Calculated properties

[PET-MAD-S 1.6 (machine-learned potential)] RuPt2Zn (P4/mmm): heat of formation = -0.11 eV per atom
[HSE] GaIn2B2As5 (No. 8): theoretical band-gap energy = 0.81 eV
[r²SCAN] zinc-blende ZnTe, -1.5% biaxial strain in the (001) plane: volume = 28.2 A^3/atom; vs experimental value: unstrained ZnTe (F-43m): volume = 28.22 Å³/atom (diffraction)
[HSE12s] CdY3N (No. 47): volume = 22.9 A^3/atom
[N12] K2SiCl6 (No. 225) (remark: without LO-TO splitting): maximum zone-center phonon frequency (no LO-TO splitting) = 422 cm⁻¹
[PET-OMAD-S (machine-learned potential)] Ti4Pt4SiGe3 (P-43m): volume = 17.1 A^3/atom
[HSE] CrSe2 (No. 205): N(E) within ~0.4 eV of EF = 0.243 states/eV per atom, spin polarization near EF = 57.27 %, largest atomic spin magnetic moment = 2.982 μB
[GGA-PBEsol] Mg2RuGa3 (No. 166): N(E) within ~0.2 eV of EF = 0.381 states/eV per atom, modulus of rigidity (Hill average) = 61.53 GPa, Young's modulus (Voigt–Reuss–Hill average) = 153.9 GPa, elastic stiffness coefficient c11 = 159.6 GPa, elastic stiffness coefficient c12 = 57.68 GPa, elastic stiffness coefficient c13 = 67.26 GPa
[HSE] ordered Sn0.6Si0.4 (No. 141): modulus of rigidity (Hill average) = 37.16 GPa, Young's modulus (Voigt–Reuss–Hill average) = 92.22 GPa, elastic stiffness coefficient c11 = 114.9 GPa, elastic stiffness coefficient c12 = 21.31 GPa, elastic stiffness coefficient c13 = 40.78 GPa, elastic stiffness coefficient c33 = 98.57 GPa
[GGA-PBEsol] W2GeC (No. 194) (remark: without LO-TO splitting): maximum zone-center phonon frequency (no LO-TO splitting) = 643 cm⁻¹
[r²SCAN] Ag3SeF (R3): minimum optical phonon frequency ω_min at the Γ point (imaginary modes negative) = 45.50 cm⁻¹
[GGA-PBEsol] tetragonal AgGaS2, -4.5% biaxial strain in the (001) plane, other dimensions held (remark: without LO-TO splitting): maximum zone-center phonon frequency (no LO-TO splitting) = 406 cm⁻¹; vs experimental value: unstrained AgGaS2 (I-42d): highest zone-centre phonon = 368.3 cm⁻¹ (E(TO) mode)
[r²SCAN] CdSnAsSb (R3m), +4.5% uniaxial strain along [0001] (remark: without LO-TO splitting): maximum zone-center phonon frequency (no LO-TO splitting) = 218 cm⁻¹
[HSE03] VAu4 (No. 139): bulk modulus K = 158 GPa
[vdW-DF-cx] Sc2PdZn (No. 123): N(E) within ~0.4 eV of EF = 0.734 states/eV per atom
[PET-MAD-S 1.6 (machine-learned potential)] Co2HfSi2 (No. 139): volume = 13.1 A^3/atom
[HSE] CuAlSi2O6 (R32): heat of formation = -2.17 eV per atom
[GGA-PBEsol] ScInZr2N4 (No. 65): N(E) within ~0.2 eV of EF = 0.236 states/eV per atom, modulus of rigidity (Hill average) = 137.7 GPa, Young's modulus (Voigt–Reuss–Hill average) = 344.6 GPa, Poisson's ratio (Voigt–Reuss–Hill average) = 0.251, longitudinal wave velocity of the polycrystalline aggregate = 7.706 km s⁻¹, polycrystalline transverse sound velocity = 4.441 km s⁻¹
[GGA-PBEsol] Zn2Sn2P3Sb (No. 5) (remark: doubtful: the gap is so narrow that the bands may be inverted): directionally averaged hole effective mass (harmonic mean) = 0.078 m_e
[GGA-PBEsol] CaMg2SbAs (No. 156): bulk modulus K = 47 GPa
[GGA-PBEsol] Si2CN4 (No. 41), +1% biaxial strain in the (001) plane: low-frequency dielectric constant = 6.7
[PBEsol on HSE06 bands + spin-orbit coupling] BaSrTe2 (P4/mmm), -1% uniaxial strain along [001]: isotropically averaged electron mobility μe at 300 K = 53.48 cm²/(V s), μe along the stress axis at 300 K = 49.45 cm²/(V s), mean electron mobility transverse to the applied stress at 300 K = 55.50 cm²/(V s)
[MACE-MPA-0+D3(BJ) (machine-learned potential)] InAlGa2P3As (No. 6): max. Γ phonon freq. (computed cell) = 427.7 cm⁻¹, ΔE_mix vs. Amm2 InGa3P3As and Amm2 InAl3P3As = -0.500 meV atom⁻¹
[r²SCAN] LiBa2AgAs2 (P-6m2): directionally averaged hole effective mass (harmonic mean) = 0.137 m_e